First-principles data

hybrid DFT (HSE06) gives Ag2MgSe4Sn [P-42m, no. 111] a computed band gap Eg of 0.9 eV.
vdW-DF-cx gives hafnium diantimonide (HfSb2) [P4/nmm, no. 129] a computed band gap Eg of 0.0 eV.
hybrid DFT (HSE06) gives Eu2ISb [R-3m, no. 166] a computed band gap Eg of 1.2 eV.
hybrid DFT (HSE06) predicts that BiScSe [Pnma, no. 62] (remark: without spin-orbit coupling) has a computed band gap Eg of 0.2 eV.
DFT (r2SCAN) gives Ga2OY4 [I4/mmm, no. 139] a computed band gap Eg of 0.0 eV.
DD-RSH-CAM with spin-orbit coupling predicts that Nb2O8TiZn [C2/c, no. 15] has a computed band gap Eg of 5.5 eV.
r2SCAN+D4 gives GeHg2Te4 [I-4, no. 82] a computed band gap Eg of 0.5 eV. In the lab, it shows a band gap of 0.4 eV (polycrystal, Goldsmid-Sharp estimate from the measured Seebeck maximum).
hybrid DFT (HSE06) gives NiTeO3 [Pnma] a computed band gap Eg of 3.8 eV.
hybrid DFT (HSE06) gives α-LiGaO2 [R-3m] a computed band gap Eg of 6.0 eV. In the lab, LiGaO2 (Pna21) shows a band gap of 5.6 eV (powder, optical band gap).
hybrid DFT (HSE06) gives schafarzikite-type NiO4Sb2 a computed band gap Eg of 3.0 eV.
an optimally tuned hybrid with spin-orbit coupling predicts that La4O4Se3 [Amm2] has a computed band gap Eg of 2.6 eV. Experiment gives La4O4Se3 (Amm2) a band gap of 1.89 eV (diffuse reflectance).
HSEsol gives ordered ZnSn0.5Ge0.5Sb2 [I-4, no. 82] a computed band gap Eg of 0.6 eV.
hybrid DFT (HSE06) predicts that ordered Zr0.75Ti0.25O2 [I-42m, no. 121] has a computed band gap Eg of 5.2 eV.
DFT (PBEsol) gives Al3Hf2Ru [P6_3/mmc, no. 194] a computed band gap Eg of 0.0 eV.
DFT (r2SCAN) predicts that cobalt antimony sulfide (CoSbS) [P2_13, no. 198] has a computed band gap Eg of 0.8 eV. Experimentally, CoSbS (Pbca) has a band gap of 0.69 eV (polycrystal, Arrhenius slope of the intrinsic resistivity above 700 K).
DFT (r2SCAN) predicts that Cu17Sc2 [R-3m, no. 166] has a computed band gap Eg of 0.0 eV.
hybrid DFT (HSE06) predicts that Mg2Cd2Te3Se [C2] has a computed band gap Eg of 2.3 eV.
hybrid DFT (HSE06) predicts that Ba2NbO6Tm [Fm-3m, no. 225] (remark: 4f levels left out) has a computed band gap Eg of 4.5 eV.
hybrid DFT (HSE06) gives tetracalcium trialuminate (Ca4Al6O13) [I-43m, no. 217] a computed band gap Eg of 5.6 eV.
hybrid DFT (HSE06) predicts that cadmium diarsenide (CdAs2) [Pna2_1, no. 33] has a computed band gap Eg of 1.7 eV. Experiment gives CdAs2 (I4122) a band gap of 1.0 eV (298 K).
hybrid DFT (HSE06) predicts that BaP2Sn2 [R-3m, no. 166] has a computed band gap Eg of 0.2 eV.
hybrid DFT (HSE06) gives Li3S3Y [R-3, no. 148] a computed band gap Eg of 4.0 eV.
DFT (r2SCAN) predicts that MnP-type zirconium monotelluride has a computed band gap Eg of 0.0 eV.
DD-RSH-CAM with spin-orbit coupling predicts that ScSe3Y [Pnma, no. 62] has a computed band gap Eg of 2.3 eV.